DFT results

Formula  Symmetry  System  Theory  Remark  Result  experiment
rhombohedral MgCoO2  R3m  -  PET-OMat-S (machine-learned potential)  not the ground state  polycrystalline shear modulus in the Voigt-Reuss-Hill approximation 42.73 GPa; Hill Young's modulus EH 114.3 GPa; single-crystal elastic constant C11 195.0 GPa; single-crystal elastic constant C12 88.55 GPa; single-crystal elastic constant C13 71.09 GPa; single-crystal elastic constant C33 206.9 GPa  -
Hf3Ge3N8  R-3m  -  PET-OMAD-S (machine-learned potential)  -  polycrystalline shear modulus in the Voigt-Reuss-Hill approximation 123.3 GPa; Hill Young's modulus EH 310.7 GPa; single-crystal elastic constant C11 394.8 GPa; single-crystal elastic constant C12 125.8 GPa; single-crystal elastic constant C13 115.8 GPa; single-crystal elastic constant C33 439.6 GPa  -
monoclinic InB4P5  Cm  -  PET-OMat-S (machine-learned potential)  -  polycrystalline shear modulus in the Voigt-Reuss-Hill approximation 95.07 GPa; Hill Young's modulus EH 226.9 GPa; isotropic Poisson ratio (VRH) 0.194; empirical-model Hv 14.36 GPa; speed of sound (longitudinal, polycrystalline) 8.176 km/s; transverse acoustic velocity vT in polycrystalline form 5.040 km/s  -
LaNbC2  P4/mmm  -  MACE-MPA-0 (machine-learned potential)  -  polycrystalline shear modulus in the Voigt-Reuss-Hill approximation 90.87 GPa; Hill Young's modulus EH 232.2 GPa; single-crystal elastic constant C11 284.8 GPa; single-crystal elastic constant C12 128.7 GPa; single-crystal elastic constant C13 94.34 GPa; single-crystal elastic constant C33 364.3 GPa  -
hexagonal ordered GaTe0.5Se0.5  P-6m2  -  PET-OMAD-S+D3(BJ) (machine-learned potential)  -  polycrystalline shear modulus in the Voigt-Reuss-Hill approximation 20.97 GPa; Hill Young's modulus EH 52.91 GPa; single-crystal elastic constant C11 84.25 GPa; single-crystal elastic constant C12 25.65 GPa; single-crystal elastic constant C13 15.62 GPa; single-crystal elastic constant C33 58.15 GPa  -
InSb  -  -  optB86b-vdW  -  polycrystalline shear modulus in the Voigt-Reuss-Hill approximation 18.73 GPa; Hill Young's modulus EH 48.55 GPa; single-crystal elastic constant C11 56.12 GPa; single-crystal elastic constant C12 31.46 GPa; single-crystal elastic constant C44 24.79 GPa; isotropic Poisson ratio (VRH) 0.296  shear modulus = 22.1 GPa (isotropic average of measured elastic constants), Young's modulus = 61.9 GPa (zincblende, isotropic polycrystal average), C11 = 67.2 GPa (zincblende, 298 K), C12 = 38 GPa, C44 = 30.2 GPa (single crystal, 300 K), Poisson's ratio = 0.298 (isotropic average of measured elastic constants)
tetragonal AgAuSn  I4/mmm  -  MACE-MPA-0 (machine-learned potential)  -  polycrystalline shear modulus in the Voigt-Reuss-Hill approximation 15.37 GPa; Hill Young's modulus EH 42.77 GPa; single-crystal elastic constant C11 78.13 GPa; single-crystal elastic constant C12 65.37 GPa; single-crystal elastic constant C13 56.51 GPa; single-crystal elastic constant C33 80.42 GPa  -
orthorhombic ordered Ba0.5Sr0.5F2  Imma  -  SevenNet-0+D3(BJ) (machine-learned potential)  -  polycrystalline shear modulus in the Voigt-Reuss-Hill approximation 24.82 GPa; Hill Young's modulus EH 65.41 GPa; maximum phonon frequency at Γ (simulation cell) 331.2 cm^-1; energy relative to the R-3m ordering -0.330 meV per atom; isotropic Poisson ratio (VRH) 0.318; speed of sound (longitudinal, polycrystalline) 4.544 km/s  -
tetragonal TiPt2Pd  P4mm  -  EAM (force field)  -  polycrystalline shear modulus in the Voigt-Reuss-Hill approximation 44.55 GPa; Hill Young's modulus EH 123.9 GPa; single-crystal elastic constant C11 275.1 GPa; single-crystal elastic constant C12 137.1 GPa; single-crystal elastic constant C13 167.5 GPa; single-crystal elastic constant C33 208.0 GPa  -
tetragonal MgTiCo6C2  P4/mmm  -  MACE-MPA-0 (machine-learned potential)  -  polycrystalline shear modulus in the Voigt-Reuss-Hill approximation 85.57 GPa; Hill Young's modulus EH 223.6 GPa; single-crystal elastic constant C11 359.6 GPa; single-crystal elastic constant C12 111.0 GPa; single-crystal elastic constant C13 112.5 GPa; single-crystal elastic constant C33 344.6 GPa  -
PdPt3Ge4  Pm  -  PET-OMat-S (machine-learned potential)  -  polycrystalline shear modulus in the Voigt-Reuss-Hill approximation 45.58 GPa; Hill Young's modulus EH 123.1 GPa; isotropic Poisson ratio (VRH) 0.350; speed of sound (longitudinal, polycrystalline) 4.039 km/s; transverse acoustic velocity vT in polycrystalline form 1.938 km/s; Debye temperature derived from elastic moduli 253.3 K  -
orthorhombic FeGeSSe  Pmc2_1  -  MACE-MPA-0 (machine-learned potential)  not the ground state  polycrystalline shear modulus in the Voigt-Reuss-Hill approximation 20.73 GPa; Hill Young's modulus EH 52.79 GPa; maximum phonon frequency at Γ (simulation cell) 279.5 cm^-1; isotropic Poisson ratio (VRH) 0.273; speed of sound (longitudinal, polycrystalline) 3.623 km/s; transverse acoustic velocity vT in polycrystalline form 2.024 km/s  -
tetragonal Fe6Al2C  P4/mmm  -  MACE-MPA-0 (machine-learned potential)  -  polycrystalline shear modulus in the Voigt-Reuss-Hill approximation 92.84 GPa; Hill Young's modulus EH 241.2 GPa; single-crystal elastic constant C11 343.2 GPa; single-crystal elastic constant C12 93.18 GPa; single-crystal elastic constant C13 176.2 GPa; single-crystal elastic constant C33 230.2 GPa  -
Hf2VRh  I41/amd  -  MACE-MPA-0 (machine-learned potential)  -  polycrystalline shear modulus in the Voigt-Reuss-Hill approximation 55.64 GPa; Hill Young's modulus EH 146.6 GPa; maximum phonon frequency at Γ (simulation cell) 185.8 cm^-1; total energy with respect to the P4/mmm configuration with 33% unlike-atom pairs 3.133 meV per atom; isotropic Poisson ratio (VRH) 0.317; speed of sound (longitudinal, polycrystalline) 4.155 km/s  -
SiO2  Fd-3m  -  DFT-PBE  -  polycrystalline shear modulus in the Voigt-Reuss-Hill approximation 53.77 GPa; Hill Young's modulus EH 143.5 GPa; single-crystal elastic constant C11 183.2 GPa; single-crystal elastic constant C12 125.0 GPa; single-crystal elastic constant C44 81.05 GPa  SiO2 (amorphous, fused quartz): Young's modulus = 70 GPa; SiO2 (amorphous, vitreous): shear modulus = 31 GPa (298 K)
trigonal VNbC  P3m1  -  PET-OMat-S (machine-learned potential)  -  polycrystalline shear modulus in the Voigt-Reuss-Hill approximation 74.34 GPa; Hill Young's modulus EH 199.0 GPa; single-crystal elastic constant C11 371.9 GPa; single-crystal elastic constant C12 121.6 GPa; single-crystal elastic constant C13 126.0 GPa; single-crystal elastic constant C33 357.5 GPa  -
B20 CoSi  -  using the CoGe cell parameters  SevenNet-0 (machine-learned potential)  -  polycrystalline shear modulus in the Voigt-Reuss-Hill approximation 45.45 GPa; Hill Young's modulus EH 104.0 GPa; single-crystal elastic constant C11 87.66 GPa; single-crystal elastic constant C12 29.36 GPa; single-crystal elastic constant C44 61.22 GPa  unstrained CoSi (P213): C11 = 354.3 GPa (single crystal, 6.5 K, sound velocities), C12 = 131.3 GPa (single crystal, 300 K), C44 = 115.9 GPa (single crystal, 300 K)
tetragonal HfZrNbN3  I4mm  -  MACE-MPA-0 (machine-learned potential)  -  polycrystalline shear modulus in the Voigt-Reuss-Hill approximation 114.4 GPa; Hill Young's modulus EH 302.1 GPa; single-crystal elastic constant C11 454.2 GPa; single-crystal elastic constant C12 259.4 GPa; single-crystal elastic constant C13 162.8 GPa; single-crystal elastic constant C33 452.7 GPa  -
matlockite-type BiOI  -  -  RPBE+D3  -  polycrystalline shear modulus in the Voigt-Reuss-Hill approximation 19.04 GPa; Hill Young's modulus EH 47.40 GPa; single-crystal elastic constant C11 95.76 GPa; single-crystal elastic constant C12 36.67 GPa; single-crystal elastic constant C13 13.75 GPa  -
rock-salt TiC  Fm-3m  -  MACE-MPA-0 (machine-learned potential)  -  polycrystalline shear modulus in the Voigt-Reuss-Hill approximation 204.0 GPa; Hill Young's modulus EH 490.5 GPa; single-crystal elastic constant C11 604.6 GPa; single-crystal elastic constant C12 109.6 GPa; single-crystal elastic constant C44 179.2 GPa; isotropic Poisson ratio (VRH) 0.202  shear modulus = 188 GPa (isotropic average), Young's modulus = 430 GPa (whisker), C11 = 512 GPa (single crystal), C12 = 113 GPa, C44 = 175 GPa, Poisson's ratio = 0.19
orthorhombic Mg5ZnSe6  Cmmm  -  MACE-MPA-0 (machine-learned potential)  -  polycrystalline shear modulus in the Voigt-Reuss-Hill approximation 40.82 GPa; Hill Young's modulus EH 100.8 GPa; isotropic Poisson ratio (VRH) 0.234; speed of sound (longitudinal, polycrystalline) 5.146 km/s; transverse acoustic velocity vT in polycrystalline form 3.033 km/s; Debye temperature derived from elastic moduli 365.0 K  -
InGa3Se4  P3m1  -  PET-MAD-S 1.6+D3(BJ) (machine-learned potential)  -  polycrystalline shear modulus in the Voigt-Reuss-Hill approximation 18.19 GPa; Hill Young's modulus EH 45.74 GPa; single-crystal elastic constant C11 89.91 GPa; single-crystal elastic constant C12 25.94 GPa; single-crystal elastic constant C13 11.24 GPa; single-crystal elastic constant C33 37.09 GPa  -
wurtzite GaAs  -  -  MACE-MPA-0 (machine-learned potential)  -  polycrystalline shear modulus in the Voigt-Reuss-Hill approximation 31.76 GPa; Hill Young's modulus EH 82.07 GPa; single-crystal elastic constant C11 110.8 GPa; single-crystal elastic constant C12 50.30 GPa; single-crystal elastic constant C13 32.57 GPa; single-crystal elastic constant C33 140.7 GPa  GaAs (F-43m): shear modulus = 46.6 GPa, Young's modulus = 116 GPa
trigonal Zr2Ta  P3m1  -  PET-MAD-S 1.6 (machine-learned potential)  -  polycrystalline shear modulus in the Voigt-Reuss-Hill approximation 14.79 GPa; Hill Young's modulus EH 42.40 GPa; single-crystal elastic constant C11 156.1 GPa; single-crystal elastic constant C12 90.08 GPa; single-crystal elastic constant C13 73.58 GPa; single-crystal elastic constant C33 161.4 GPa  -
defect chalcopyrite CdGa2Te4  I-4  -  DFT-PBE  -  polycrystalline shear modulus in the Voigt-Reuss-Hill approximation 15.26 GPa; Hill Young's modulus EH 38.09 GPa; single-crystal elastic constant C11 37.70 GPa; single-crystal elastic constant C12 15.24 GPa; single-crystal elastic constant C13 20.40 GPa  -
VMoN2  Pmm2  -  MACE-MPA-0 (machine-learned potential)  -  polycrystalline shear modulus in the Voigt-Reuss-Hill approximation 146.8 GPa; Hill Young's modulus EH 384.7 GPa  -
monoclinic Ta2WC3  C2/m  -  PET-OMAD-S (machine-learned potential)  -  polycrystalline shear modulus in the Voigt-Reuss-Hill approximation 150.9 GPa; Hill Young's modulus EH 392.3 GPa  -
face-centered cubic Sr  -  -  DFT-r2SCAN  doubtful: differences from other cells or methods may come from unequal k-meshes, smearings or other settings  polycrystalline shear modulus in the Voigt-Reuss-Hill approximation 5.61 GPa; Hill Young's modulus EH 14.58 GPa; single-crystal elastic constant C11 14.87 GPa; single-crystal elastic constant C12 10.67 GPa; single-crystal elastic constant C44 10.58 GPa  shear modulus = 6.03 GPa, Young's modulus = 15.7 GPa, C11 = 14.7 GPa (single crystal, 298 K), C12 = 12.04 GPa (from measured phonon spectra), C44 = 9.9 GPa (from measured phonon spectra)
rhombohedral Li2TaSbO6  R-3  -  SevenNet-0 (machine-learned potential)  -  polycrystalline shear modulus in the Voigt-Reuss-Hill approximation 89.78 GPa; Hill Young's modulus EH 221.2 GPa; single-crystal elastic constant C11 248.0 GPa; single-crystal elastic constant C12 58.24 GPa; single-crystal elastic constant C13 94.87 GPa; single-crystal elastic constant C33 249.5 GPa  -
trigonal Ti3W3Al2C4  P3m1  -  PET-OMat-S (machine-learned potential)  -  polycrystalline shear modulus in the Voigt-Reuss-Hill approximation 127.0 GPa; Hill Young's modulus EH 316.4 GPa; single-crystal elastic constant C11 359.4 GPa; single-crystal elastic constant C12 119.4 GPa; single-crystal elastic constant C13 137.2 GPa; single-crystal elastic constant C33 362.0 GPa  -
trigonal FeAlNAs  P3m1  -  PET-OMat-S (machine-learned potential)  not the ground state  polycrystalline shear modulus in the Voigt-Reuss-Hill approximation 20.55 GPa; Hill Young's modulus EH 56.60 GPa; single-crystal elastic constant C11 87.80 GPa; single-crystal elastic constant C12 65.69 GPa; single-crystal elastic constant C13 63.23 GPa; single-crystal elastic constant C33 149.2 GPa  -
monoclinic In2Cd3SnO8  Cm  -  SevenNet-0 (machine-learned potential)  -  polycrystalline shear modulus in the Voigt-Reuss-Hill approximation 25.01 GPa; Hill Young's modulus EH 69.36 GPa; isotropic Poisson ratio (VRH) 0.387; speed of sound (longitudinal, polycrystalline) 4.574 km/s; transverse acoustic velocity vT in polycrystalline form 1.966 km/s; Debye temperature derived from elastic moduli 268.7 K  -